At the r2SCAN level, Gd2Mo3O12 (C2/c) shows a V/N of 13.8 Å^3/atom. In experiments on Gd2Mo3O12 (C2/c), the volume is 13.74 Å³/atom (300 K, diffraction). According to Slack's formula on r²SCAN+rVV10's elastic constants, LuKGe₂O₆ (C2/c) has a κ_lat at 300 K from Slack's equation of 3.9 W/(m·K). At the r²SCAN+D4 level, TaTeS (P3̄m1) shows a modulus of rigidity of 22 GPa and a Young's modulus of 56 GPa. At the LDA level, TaGe2 (P6222) (compare: mixture) shows a LDA equilibrium volume of 15.46 Å^3/atom and an E_form calculated within the LDA of -0.319 eV/atom. Measurements on it find a volume of 15.79 Å³/atom (diffraction). At the r2SCAN level, CaFe2O4-type Gd₂BaO₄ shows a Wulff shape elongation of 1.103, a flatness of the equilibrium crystal habit of 1.09, a largest {hkl} Wulff area fraction of 23 %, a weighted surface energy of the Wulff shape of 1.01 J/m^2, a formation energy at a particle size of 5 nm of -3.348 eV/atom and a Wulff crystal sphericity of 0.93. At the r2SCAN level, Mo₅W₇ (Cmmm) shows a modulus of rigidity of 145 GPa and a Young's modulus of 375 GPa. According to r²SCAN+rVV10, eulytine (Bi₄Si₃O₁₂) has an electron effective mass for density of states calculations of 10.91 m₀, a hole DOS mass of 2.59 m₀, a minimum energy separation to the next conduction band for states near the CBM of 0.00 eV, a lightest principal electron mass of 2.27 m₀, a largest principal value of the conduction-band effective mass tensor of 2.27 m₀ and an abs(Ec↑ − Ec↓) of 0.00 eV. According to r2SCAN, Pt6InSn (Fm-3m) has a modulus of rigidity of 70 GPa and a Young's modulus of 191 GPa. According to r2SCAN, Ge₂OsSi₂₁O₄₈ (C2) has a maximum local moment m_max of 0.84 μ_B and a saturation magnetization of 0.03 T. According to r²SCAN+rVV10, the (101) surface of GaAg₂BSe₄ (I4̄) (remark: from the mean of two faces 0.4 eV apart) has an EA (semi-local DFT) of 4.21 eV and an ionization energy (IE) calculated with a semilocal XC functional of 5.58 eV. According to HSE06, as a correction to r²SCAN+rVV10, the (112̄0) surface of ZrMgO₃ (R3c) has a HSE06 depth of the valence band maximum below the vacuum level of 8.20 eV and an EA (HSE06, most stable surface) of 1.74 eV. At the r²SCAN+rVV10 level, the (0001) surface of ScTe₂ (P3̄m1) shows an E_vac − EF of 5.99 eV. According to r2SCAN, CsCl-type AlRh has a modulus of rigidity of 117 GPa and a Young's modulus of 297 GPa. At the r2SCAN level, Co₁₇Zr₂ (P6₃/mmc) shows a mean E_vac for a set of vacancies of 1.61 eV. At the G0W0 with spin-orbit coupling level, Ba16MoTe7O40 (P-1) shows a theoretical band gap Eg of 4.75 eV. At the HSE06 level, Hf₃LaN₅ (Cmcm) shows a theoretical band gap Eg of 0.96 eV.